K2SnTaO6 [#225]
functional: HSE
heat of formation: -2.0 eV/atom

Ag2MnPbTe4 [#121]
functional: GGA-PBEsol
electronic density of states near the Fermi level (within about 0.2 eV): 0.438 states/eV per atom
spin polarization around the Fermi energy: 40.67 %
maximum local spin moment: 3.597 Bohr magnetons

Sb3O4I [#123]
functional: MACE-MPA-0 (machine-learned potential)
lowest optical phonon frequency at Γ (imaginary shown as negative): -57.35 cm⁻¹

CaPd2AsP3 [Imm2], +2.4% biaxial strain in the (001) plane
functional: HSE
total energy per atom referenced to zero strain: 12.26 meV per atom
average in-plane normal stress (+ tensile, − compressive): 4.019 GPa

KSnBrI2 [#11]
functional: HSE
calculated smallest direct gap: 3.041 eV

Sr2CdAsSb [#36], +1.5% biaxial strain in the (010) plane, other dimensions held
functional: PET-OMat-S (machine-learned potential)
remark: without LO-TO splitting
highest Γ-point phonon frequency: 151 cm⁻¹

gallium monosulfide (GaS) [#58], +2% uniaxial strain along [100]
functional: r²SCAN
a: 5.585 Å
b-axis lattice constant: 9.048 Å
c-axis length: 3.649 Å
calculated density: 3.666 g/cm³
avg. NN distance rNN: 2.317 Å
shortest S–neighbor distance in the first coordination shell: 2.317 Å
observed: unstrained GaS (hexagonal, P63/mmc): density 3.75 g/cm³

chalcopyrite BeSiN2 [I-42d]
functional: MS0
heat of formation: -1.3 eV/atom

Sn2HfGeN4 [#8]
functional: GGA-PBEsol
bulk modulus B0: 94 GPa

SrCaPb2O6 [#26]
functional: GGA-PBEsol
remark: doubtful
average ε∞: 6.308
mean long-wavelength refractive index: 2.512

YCuOSe [P4/nmm], at 10 GPa
functional: N12
lowest optical phonon frequency at Γ (imaginary shown as negative): 102.3 cm⁻¹
average ε∞: 8.065
mean long-wavelength refractive index: 2.840
double refraction (ne − no): -0.231

V2CrS6 [P-31m]
functional: LDA
remark: doubtful: it includes the strain energy of another functional's geometry
heat of formation: -1.0 eV/atom

In3BN3P [#156], -1% biaxial strain in the (11-20) plane
functional: HISS
calculated electronic band gap: 0.8 eV

TiTaSi2 [#26]
functional: GGA-PBEsol
bulk modulus B0: 186 GPa

A15 Mo3Al [Pm-3n]
functional: HSE
electronic density of states near the Fermi level (within about 0.2 eV): 0.374 states/eV per atom

ZnSiSe3 [R-3]
functional: GGA-PBEsol
lowest optical phonon frequency at Γ (imaginary shown as negative): 56.38 cm⁻¹

CsBa2O6I [#146]
functional: TASK
remark: doubtful
hole effective mass (harmonic mean over directions): 4.307 m_0

Mn2Ga2S5 [#164]
functional: LDA
remark: not the ground state; doubtful: it includes the strain energy of another functional's geometry
heat of formation: -0.5 eV/atom

NbAs2 [C2/m], +0.5% biaxial strain in the (001) plane
functional: GGA-PBEsol
cell volume per atom: 18 Å3/atom
observed: unstrained NbAs2 (C2/m): volume 18.01 Å³/atom (295 K, diffraction)

In2GaAlSb2P2 [P1]
functional: r²SCAN
electron band mass: 0.08 m_0

Ta2NbSn3Se6 [#189]
functional: r²SCAN
calculated density: 7.497 g/cm³
avg. NN distance rNN: 2.680 Å
a: 5.966 Å
c-axis length: 9.231 Å
average distance from Ta to its 6 nearest neighbors: 2.587 Å
average distance from Nb to its 6 nearest neighbors: 2.599 Å

Sc3SnC [Pm-3m]
functional: HSE
electronic density of states near the Fermi level (within about 0.2 eV): 0.415 states/eV per atom

VPt [#123]
functional: GGA-PBEsol
electronic density of states near the Fermi level (within about 0.2 eV): 0.673 states/eV per atom
avg. Fermi velocity vF: 4.694 10⁵ m/s
Hill shear modulus: 159.1 GPa
Young's modulus (Voigt–Reuss–Hill average): 399.4 GPa
elastic constant C11: 587.7 GPa
elastic constant C12: 73.79 GPa

SnGeSi6 [#160]
functional: r²SCAN
remark: without LO-TO splitting
highest Γ-point phonon frequency: 482 cm⁻¹